HSE06 gives Be2Zn2STe3 (Pmm2) a computed VBM–CBM gap of 2.33 eV.

PBEsol gives ScAlN2 (P-4m2) (under 4 GPa pressure) a computed VBM–CBM gap of 2.02 eV.

DD-r2SCANH gives Rb2KTlI4 (P2/m) (uniaxial strain ∥ [100]: -1.2%) a computed VBM–CBM gap of 5.56 eV.

WC gives Y2SiGe (Amm2) a computed VBM–CBM gap of 0.00 eV.

HISS predicts that CaPdAu4 (F-43m) has a computed VBM–CBM gap of 0.00 eV.

LDA gives NaBiF4 (I41/amd) a computed VBM–CBM gap of 4.49 eV.

LDA predicts that B5N4Sb (Imm2) (on the lattice of B5N4As) has a computed VBM–CBM gap of 0.00 eV.

HISS predicts that aluminum tetraoxycarbide (Cmc2_1) has a computed VBM–CBM gap of 5.87 eV.

TASK gives CsK3H4 (I4/mmm) (under 4.5 GPa pressure) a computed VBM–CBM gap of 4.45 eV.

Measurements on unstrained Mn2CoGa (F-43m) find a band gap of 0 eV (metallic, no gap). HSE06 gives Mn2CoGa (P4mm) (on the lattice of Mn2CoAl) (remark: doubtful: it relaxed to a cell whose proportions differ from the given one's by over 8%) a computed VBM–CBM gap of 0.00 eV.

LDA gives silver tantalate (R-3) a computed VBM–CBM gap of 2.06 eV.

HISS gives YClI2 (C2/m) a computed VBM–CBM gap of 4.44 eV.

rVV10 predicts that disodium cyanamide (C2/m) has a computed VBM–CBM gap of 2.69 eV.

HSE06 gives carbon dioxide (C222_1) a computed VBM–CBM gap of 9.22 eV.

PBEsol predicts that ZnHg6Te7 (R3m) has a computed VBM–CBM gap of 0.00 eV.

HSE06 predicts that LaZnSi (P-6m2) (+3% biaxial strain in the (0001) plane, other dimensions held) has a computed VBM–CBM gap of 0.00 eV.

evGW0@PBEsol gives K3Ta2AsO9 (P-3m1) a computed VBM–CBM gap of 4.60 eV.

TM gives Ag2SO2 (Fdd2) a computed VBM–CBM gap of 0.00 eV.

Measurements on unstrained HgS (hexagonal, P3121) find a band gap of 2.0 eV (300 K). SOGGA gives cinnabar (mercury sulfide) (P3_221) (+1% (0001) biaxial strain) a computed VBM–CBM gap of 1.42 eV.

SCAN+rVV10 predicts that MgPbS2 (P6_3mc) has a computed VBM–CBM gap of 1.82 eV.

HSE06 gives Ge2BiGaTe5 (Cm) a computed VBM–CBM gap of 0.77 eV.

HSE06 predicts that Al3P2As (Pmn2_1) has a computed VBM–CBM gap of 1.99 eV.

HSE06+D3(BJ) predicts that PtTiNb2S8 (P3m1) (ε_biax = +2.4% in the (0001) plane, all other strains zero) has a computed VBM–CBM gap of 0.00 eV.

r2SCAN-L predicts that Ca3VO4 (Cmmm) (remark: not the ground state) has a computed VBM–CBM gap of 0.67 eV.

M06-SX gives Pb4SSe2Te (P2/m) a computed VBM–CBM gap of 0.71 eV.

PBEsol predicts that MoPd6Al (P4/mmm) has a computed VBM–CBM gap of 0.00 eV.

r2SCAN+D4 gives BiAsSe (C2/m) (under 1 GPa pressure) a computed VBM–CBM gap of 0.00 eV.

vdW-DF-cx predicts that Ge2TeSe6 (C2/m) (in the Sn2TeSe6 lattice) has a computed VBM–CBM gap of 0.00 eV.

PBEsol+DMFT gives CrFe2Ir9 (P-3m1) a computed VBM–CBM gap of 0.00 eV.

HSE06 gives SrNiLiGa (R3m) a computed VBM–CBM gap of 0.00 eV.

r2SCAN+D4 gives RbAgCdTe2 (I-4m2) a computed VBM–CBM gap of 1.35 eV.

rev-vdW-DF2 predicts that Sr2PtAl (R3m) (uniaxial strain ∥ [11-20]: -2%) has a computed VBM–CBM gap of 0.00 eV.